{"compound": "intermetallic Ti2RuNiAl2", "space_group": "P-6m2", "method": "SevenNet-l3i5 (machine-learned potential)", "remark": "without LO-TO splitting", "highest zone-center phonon frequency [cm-1]": 334}
{"compound": "barium gallium niobium oxide Ba2GaNbO6", "space_group": "Fm-3m", "method": "r2SCAN+D3(BJ)-ATM", "remark": "without LO-TO splitting", "highest zone-center phonon frequency [cm-1]": 776}
{"compound": "lanthanum thallium selenide LaTlSe2", "space_group": "R-3m", "method": "HSE06", "remark": "without LO-TO splitting", "highest zone-center phonon frequency [cm-1]": 154}
{"compound": "W", "space_group": "Pm-3n", "system": "-1.2% biaxial strain in the (110) plane", "method": "HSE06", "remark": "without LO-TO splitting", "highest zone-center phonon frequency [cm-1]": 262}
{"compound": "HgCd3SeTe3", "space_group": "R3m", "method": "LDA", "remark": "without LO-TO splitting", "highest zone-center phonon frequency [cm-1]": 199}
{"compound": "Cd2Sn2S3Te", "space_group": "Amm2", "system": "on the lattice of Pb2Sn2S3Te", "method": "rVV10", "remark": "without LO-TO splitting", "highest zone-center phonon frequency [cm-1]": 220}
{"compound": "intermetallic WAl", "space_group": "P4/mmm", "method": "SevenNet-0 (machine-learned potential)", "remark": "without LO-TO splitting", "highest zone-center phonon frequency [cm-1]": 291}
{"compound": "Y2TeS", "space_group": "R3m", "method": "PET-MAD-S 1.6 (machine-learned potential)", "remark": "without LO-TO splitting", "highest zone-center phonon frequency [cm-1]": 291}
{"compound": "InAl3N2As2", "space_group": "P3m1", "system": "at 10 GPa", "method": "PBEsol", "remark": "without LO-TO splitting", "highest zone-center phonon frequency [cm-1]": 727}
{"compound": "intermetallic Mo2RhIr", "space_group": "Pmmm", "method": "PET-MAD-S 1.6 (machine-learned potential)", "remark": "without LO-TO splitting", "highest zone-center phonon frequency [cm-1]": 210}
{"compound": "titanium monotelluride", "space_group": "I4_1md", "system": "on the lattice of HfTe", "method": "MACE-MPA-0 (machine-learned potential)", "remark": "without LO-TO splitting", "highest zone-center phonon frequency [cm-1]": 161}
{"compound": "hexagonal cadmium telluride", "method": "AM05", "remark": "without LO-TO splitting", "highest zone-center phonon frequency [cm-1]": 140, "experiment": "CdTe (F-43m): highest zone-centre phonon 141 cm⁻¹ (Raman scattering)"}
{"compound": "Hg3ZnTe4", "space_group": "Pm", "system": "-2.4% uniaxial strain along [100]", "method": "PBEsol", "remark": "without LO-TO splitting", "highest zone-center phonon frequency [cm-1]": 177}
{"compound": "Pb3Sn2S3Se2", "space_group": "R3m", "system": "at 2 GPa", "method": "N12", "remark": "without LO-TO splitting", "highest zone-center phonon frequency [cm-1]": 227}
{"compound": "rock-salt titanium monocarbide", "system": "+0.75% uniaxial strain along [001]", "method": "PBEsol", "remark": "without LO-TO splitting", "highest zone-center phonon frequency [cm-1]": 543}
{"compound": "rubidium lanthanum fluoride Rb3LaF6", "space_group": "C2/m", "method": "PBEsol", "remark": "without LO-TO splitting", "highest zone-center phonon frequency [cm-1]": 428}
{"compound": "tantalum niobium carbide TaNbC2", "space_group": "Pmmn", "method": "MACE-MPA-0 (machine-learned potential)", "remark": "without LO-TO splitting", "highest zone-center phonon frequency [cm-1]": 642}
{"compound": "silver silicide Ag3Si", "space_group": "Cmmm", "method": "PBEsol", "remark": "without LO-TO splitting", "highest zone-center phonon frequency [cm-1]": 201}
{"compound": "ramsdellite titania", "system": "at 10 GPa", "method": "PBEsol", "remark": "without LO-TO splitting", "highest zone-center phonon frequency [cm-1]": 902, "experiment": "TiO2 (rutile, P42/mnm) at ambient pressure: highest zone-centre phonon 826 cm⁻¹ (Raman-active B2g mode)"}
{"compound": "Ca2SbN3", "space_group": "C2/c", "method": "PBEsol", "remark": "without LO-TO splitting", "highest zone-center phonon frequency [cm-1]": 644}
{"compound": "Hf2TiN2", "space_group": "R-3m", "method": "PET-MAD-S 1.6 (machine-learned potential)", "remark": "without LO-TO splitting", "highest zone-center phonon frequency [cm-1]": 540}
{"compound": "lead tungsten oxide PbWO5", "space_group": "Cm", "method": "PET-OMat-S (machine-learned potential)", "remark": "without LO-TO splitting", "highest zone-center phonon frequency [cm-1]": 849}
{"compound": "magnesium telluride", "space_group": "Fm-3m", "method": "r2SCAN", "remark": "without LO-TO splitting", "highest zone-center phonon frequency [cm-1]": 145, "experiment": "MgTe (phase not stated): zone-centre TO phonon 235 cm⁻¹ (300 K, Raman spectroscopy)"}
{"compound": "Cd4S3Te", "space_group": "Amm2", "method": "PET-MAD-S 1.6 (machine-learned potential)", "remark": "without LO-TO splitting", "highest zone-center phonon frequency [cm-1]": 279}
{"compound": "francium cesium hydride Fr2CsH3", "space_group": "I4/mmm", "system": "on the lattice of Fr2RbH3", "method": "r2SCAN", "remark": "without LO-TO splitting", "highest zone-center phonon frequency [cm-1]": 618}
{"compound": "aurous cyanide", "space_group": "P6mm", "method": "optB88-vdW", "remark": "without LO-TO splitting", "highest zone-center phonon frequency [cm-1]": 2208, "experiment": "highest zone-centre phonon 2236 cm⁻¹ (powder, infrared spectroscopy)"}
{"compound": "GeSi3", "space_group": "P-6m2", "method": "r2SCAN", "remark": "without LO-TO splitting", "highest zone-center phonon frequency [cm-1]": 501, "experiment": "Si0.75Ge0.25 (diamond-type random alloy, Fd-3m): highest zone-centre phonon 502 cm⁻¹ (film, 300 K, Raman scattering)"}
{"compound": "tantalum ruthenium germanide TaRu3Ge2", "space_group": "P4/mmm", "system": "+0.8% uniaxial strain along [001]", "method": "PET-OMat-S (machine-learned potential)", "remark": "without LO-TO splitting", "highest zone-center phonon frequency [cm-1]": 249}
{"compound": "strontium thioaluminate", "space_group": "I422", "system": "+1.6% biaxial strain in the (110) plane, other dimensions held", "method": "r2SCAN+D3(BJ)", "remark": "without LO-TO splitting", "highest zone-center phonon frequency [cm-1]": 509}
{"compound": "chromium germanide CrGe2", "space_group": "I4/mmm", "system": "on the lattice of CrSi2", "method": "PBEsol", "remark": "without LO-TO splitting", "highest zone-center phonon frequency [cm-1]": 357}
{"compound": "barium copper oxide Ba2CuO3", "space_group": "Immm", "method": "MACE-MPA-0 (machine-learned potential)", "remark": "without LO-TO splitting", "highest zone-center phonon frequency [cm-1]": 440}
{"compound": "Ca3GeO", "space_group": "Imma", "method": "HSE06", "remark": "without LO-TO splitting", "highest zone-center phonon frequency [cm-1]": 382}